- Ti4CrGe3 (space group I4/mcm, No. 140): HSE12s theoretical band gap E_g 0.00 eV
- CaCu2Al (space group R-3m, No. 166), (11-20) face, 12.6 Å thick film: DFT-PBEsol theoretical band gap E_g 0.00 eV
- Sc4SiGeO10 (space group I-4m2, No. 119): DFT (LDA) theoretical band gap E_g 2.56 eV
- Cu4Mg2TiSnS2Te6 (space group Cm, No. 8): DFT (LDA) theoretical band gap E_g 0.47 eV
- LaRuSn (space group C2/m, No. 12): DFT-HSE06 theoretical band gap E_g 0.00 eV
- Cs4MgP2 (space group R-3m, No. 166): r²SCANh theoretical band gap E_g 1.24 eV
- UPTe (space group I4/mmm, No. 139), (100) face, 6.0 Å thick film: DFT-HSE06 theoretical band gap E_g 0.00 eV
- Re6Fe6AlGa3 (space group Fmm2, No. 42): optPBE-vdW theoretical band gap E_g 0.00 eV
- BaCaSnAs2 (space group Cmc21, No. 36): HSEsol theoretical band gap E_g 0.97 eV
- Pt2PdSn6 (space group P-3m1, No. 164): DFT-PBEsol theoretical band gap E_g 0.00 eV
- CaHgI2 (space group R-3m), (11-20) surface, 15.4 Å film: HSEsol theoretical band gap E_g 3.95 eV
- VWO5 (space group P1, No. 1): DFT-HSE06 theoretical band gap E_g 1.58 eV
- Ir8Rh (space group I4/mmm, No. 139): HISS theoretical band gap E_g 0.00 eV
- GeS (space group P63mc), sheet, 2 layers: rev-vdW-DF2 theoretical band gap E_g 1.31 eV; vs measured: GeS (Pnma): band gap 1.6 eV (nanostructure, 60 layers, absorption edge)
- PdCoNiSn4 (space group P1, No. 1): DFT-HSE06 theoretical band gap E_g 0.00 eV
- Y5Ag (space group P4/mmm, No. 123): BLYP theoretical band gap E_g 0.00 eV